At the SevenNet-0 (machine-learned potential) level, SrB2PtO6 (R-3) (-1.2% biaxial strain in the (0001) plane) shows a volume per atom of 11.8 A^3/atom.
At the MACE-MPA-0 (machine-learned potential) level, Hf4ZrTi3O4 (Cm) (+1.6% biaxial strain in the (010) plane) shows a volume per atom of 14.6 A^3/atom.
According to r²SCAN, the hafnium indium nitride Hf$_5$In$_2$N$_3$ (R$\bar{3}$m) has a volume per atom of 15.6 A^3/atom.
At the SevenNet-l3i5+D3(BJ) (machine-learned potential) level, C8H6N2O2S4 (P-1) (at 1.5 GPa) shows a volume per atom of 11.1 A^3/atom. In the lab, C8H6N2O2S4 (P-1) at ambient pressure shows a volume of 12.81 Å³/atom (298 K, diffraction).